{"formula": "LuF₃", "sg": "P3̄m1", "case": "external pressure of 8 GPa", "xc": "PBEsol", "remark": "doubtful", "volume [Å³ per atom]": 12}
{"formula": "Sb₄TeSe", "sg": "P3̄m1", "case": "uniaxially strained by +1.5% along [0001]", "xc": "PBEsol", "lattice constant a [Å]": 4.144, "lattice constant c [Å]": 23.30, "density [g/cm³]": 6.645, "mean distance to the nearest neighbour [Å]": 2.929, "shortest distance from Se to its first shell of neighbours [Å]": 2.909, "longest distance from Se to its first shell of neighbours [Å]": 3.170}
{"formula": "AuCl", "case": "sheet, on the lattice of AuBr", "xc": "revPBE+D3(BJ)", "hole mass (harmonic mean over directions) [m_e]": 0.428}
{"formula": "Cu₂CdSnO₄", "sg": "C2/m", "case": "+1.5% (001) biaxial strain", "xc": "PBEsol", "energy relative to the unstrained cell [meV/atom]": 4.049, "mean in-plane stress, positive in tension [GPa]": 3.202}
{"formula": "BaSrTiNbO₆", "sg": "F4̄3m", "xc": "PBE", "remark": "doubtful: it includes the strain energy of another functional's geometry", "formation energy [eV per atom]": -3.0}
{"formula": "Sn7Si", "sg": "P3m1", "case": "+1.5% biaxial strain in the (10-10) plane", "xc": "PBE0", "theoretical smallest direct gap [eV]": 0.304}
{"formula": "AgAu₅Sn₂", "sg": "Pm", "xc": "rSCAN", "density of states within about 0.2 eV of the Fermi level [states/eV per atom]": 0.244}
{"formula": "WMoSe₄", "sg": "Pmma", "xc": "PBE+D3(BJ)", "longest distance from W to its first shell of neighbours [Å]": 2.534}
{"formula": "wurtzite MgO", "sg": "P6₃mc", "case": "uniaxially strained by +0.8% along [112̄0]", "measured": "unstrained MgO (rock-salt, Fm-3m): band gap 7.8 eV (approximate)", "xc": "HSE06@PBE", "theoretical smallest direct gap [eV]": 5.022}
{"formula": "NbAs", "sg": "I4₁md", "measured": "volume 17.39 Å³/atom (diffraction)", "xc": "MACE-MPA-0 (machine-learned potential)", "volume [Å³ per atom]": 17}
{"formula": "Cs₂CuNbSe₄", "sg": "Fddd", "xc": "HSEsol", "theoretical band gap [eV]": 2.5}
{"formula": "HfMoWTiO₈", "sg": "Pmmm", "case": "+2% (100) biaxial strain", "xc": "PBE", "net magnetic moment [μB per atom]": 0.2}
{"formula": "HfZr", "sg": "R3̄m", "xc": "r2SCAN", "volume [Å³ per atom]": 23}
{"formula": "Ge₃Si", "sg": "P3m1", "case": "uniaxially strained by -1.5% along [0001], zero transverse strain", "xc": "PBE", "lowest optical phonon at the zone centre (negative if imaginary) [cm⁻¹]": 56.90}
{"formula": "Ba2AgO6I", "sg": "Fm-3m", "xc": "PBEsol", "remark": "doubtful", "formation energy [eV per atom]": -1.6}
{"formula": "Hf₃S₄Se₂", "case": "nanosheet, biaxial in-plane strain ε = +0.75%", "xc": "r2SCAN", "mean distance to the nearest neighbour [Å]": 2.570, "height between the outermost atoms [Å]": 2.999, "shortest distance from S to its first shell of neighbours [Å]": 2.539, "longest distance from S to its first shell of neighbours [Å]": 2.560}